Calculated properties

## ScTaBO in P-6m2
MACE-MPA-0 (machine-learned potential) results
remark: without LO-TO splitting
highest phonon wavenumber at q = 0 (without LO–TO splitting): 531 cm⁻¹

## BYNO in Fm-3m
PET-OMat-S (machine-learned potential) results
remark: without LO-TO splitting
highest phonon wavenumber at q = 0 (without LO–TO splitting): 774 cm⁻¹
experimental value: highest zone-centre phonon 806 cm⁻¹ (powder, Raman)